compound, symmetry, case, method, workfunction [eV], measured
half-Heusler PbAuY(110) slab, -, 9.5 Å film, revPBE, 3.55, -
hexagonal Sn2Mo(0001) slab, "P6_222, #180", 4.9 Å film, DFT-LDA, 4.55, -
ZrLi, P4/nmm, "(100) surface, 7.5 Å film", GGA-PBEsol, 3.11, -
WGeSi, -, "(100)-cut slab, about 8 Å thick, with C for the outermost Ge", GGA-PBE, 4.70, -
monoclinic Al4Ni3(001) slab, "C2/m, #12", 9.0 Å film, GGA-PBEsol, 4.51, -
monoclinic ordered NiGe0.5Si0.5(010) slab, "P2_1/m, #11", 5.1 Å film, GGA-PBE, 4.51, -
orthorhombic NiCoGeSi(010) slab, "Pmc2_1, #26", 17.5 Å film, vdW-DF2, 4.20, -
D024 Ni3Ti(0001) slab, -, 10.4 Å film, r²SCAN+rVV10, 5.20, -
L12 Pt3Pd(111) slab, -, 9.1 Å film, GGA-PBE, 5.58, -
B20 RuGe, P213, "(001) surface, 9.7 Å film", DFT-LDA, 4.87, -
tungsten mononitride, -, "(11-20)-cut slab, about 7 Å thick, with Cr for the outermost W", DFT-LDA, 4.38, -
ordered W0.5Mo0.5Si2, -, "(010)-cut slab, about 8 Å thick ({001} on the underlying tetragonal axes), with Al for the outermost Si", GGA-PBE, 3.28, -
FeB-type hafnium monosilicide(100) slab, "Pnma, #62", 6.8 Å film, rVV10, 3.25, -
delafossite CoPdO2(11-20) slab, "R-3m, #166", 7.0 Å film, GGA-PBEsol, 4.67, "CoPdO2 (R-3m): work function = 7.8 eV (single crystal, (0001) face, scanning tunnelling microscopy)"
orthorhombic copper diselenide(010) slab, -, 18.7 Å film, GGA-PBEsol, 5.12, -
hexagonal WC, P-6m2, "(11-20) surface, 4.4 Å film", GGA-PBE, 4.53, WC (P-6m2): work function = 4.3 eV